When trigonal GePbCSn (P3m1, No. 156) (at 1 GPa) is calculated with rev-vdW-DF2, the a-axis length is 3.610 Å, the unit-cell edge length c is 16.05 Å, the crystal density is 7.527 g/cm^3, the ⟨dNN⟩ is 2.448 Å, the distance from carbon to the closest atom in its first coordination shell is 2.148 Å and the longest C–X distance (X = first-shell neighbor) is 2.273 Å. We ran r2SCAN+rVV10 on tetragonal Ti2CS2 (I4/mmm, No. 139) (+3.38% shear strain between [110] and [001]) and found that its density of states N(E) averaged over approximately EF ± 0.2 eV is 0.239 states/eV per atom, its energy relative to the unstrained structure is 0.865 meV/atom and its shearing stress is 0.465 GPa. When trigonal CoPt3Ni2Si3 (P3m1, No. 156) is calculated with DFT (PBEsol), the density of states N(E) averaged over approximately EF ± 0.2 eV is 0.453 states/eV per atom. We ran DFT-LDA on trigonal GaAl2As3 (P3m1, No. 156) (+0.8% uniaxial strain along [1-100]) and found that its harmonic mean of the directional hole effective masses is 0.189 mₑ, its energy relative to the unstrained structure is 0.498 meV/atom and its uniaxial stress (+ tensile, − compressive) is 0.899 GPa. When GaCrP (P-62m) is calculated with PET-OMat-S (machine-learned potential), the formation enthalpy is -0.1 eV/atom. We ran DFT-LDA on tetragonal cesium superoxide (at 6 GPa) (remark: without LO-TO splitting) and found that its maximum zone-center phonon frequency (no LO-TO splitting) is 1219 cm⁻¹. In the lab, CsO2 (I4/mmm) at ambient pressure shows a highest zone-centre phonon of 1136 cm⁻¹ (single crystal, Raman). When orthorhombic Hf2ZrNbO8 (Cmmm, No. 65) is calculated with r2SCAN meta-GGA, the calculated band gap Eg is 0.0 eV. When hexagonal WVS4 (P-6m2, No. 187) is calculated with PBE+D3(BJ), the a-axis length is 3.146 Å, the unit-cell edge length c is 11.84 Å, the crystal density is 5.937 g/cm^3 and the ⟨dNN⟩ is 2.373 Å. When alpha-aluminum phosphate is calculated with DFT (PBEsol), the calculated band gap Eg is 5.8 eV. Measurements on AlPO4 (phase not stated) find an optical gap of 8.1 eV. When CsCl-type TiFe is calculated with DFT (PBEsol), the modulus of rigidity (Hill average) is 101.9 GPa, the Young's modulus E in the Hill approximation is 263.4 GPa, the C11 is 417.7 GPa, the C12 is 107.8 GPa and the C44 is 76.55 GPa. When it is measured, the C11 is 310 GPa (B2 (CsCl type), ultrasonic resonance and velocity), the C12 is 86 GPa (B2 (CsCl type), ultrasonic resonance and velocity) and the C44 is 74.9 GPa (B2 (CsCl type), ultrasonic resonance and velocity). We ran DFT (PBEsol) on orthorhombic Pt2GeSi (Pmn2_1, No. 31) and found that its V/N is 16 Å3/atom. When rhombohedral CoMnO2 (R-3m, No. 166) is calculated with PET-OMat-S (machine-learned potential), the V/N is 11 Å3/atom. We ran DFT-LDA on β-BiI (C2/m) and found that its V/N is 38 Å3/atom. When BiI (C2/m) is measured, the volume is 39.78 Å³/atom (diffraction). We ran DFT (PBEsol) on CdZnTe2 (R3m) (-2.25% biaxial strain in the (0001) plane, other dimensions held) (remark: without LO-TO splitting) and found that its maximum zone-center phonon frequency (no LO-TO splitting) is 194 cm⁻¹. When orthorhombic ZrSi (zirconium monosilicide) (Cmmm, No. 65) is calculated with DFT (PBE), the formation enthalpy is -0.6 eV/atom. Experimentally, ZrSi (phase not stated) has a formation enthalpy of -154.81 kJ/mol (298 K). When hexagonal Sc2GaAlO6 (P-6m2, No. 187) (-2.4% biaxial strain in the (0001) plane) is calculated with GW (G0W0 from PBE), the calculated lowest direct bandgap is 5.398 eV.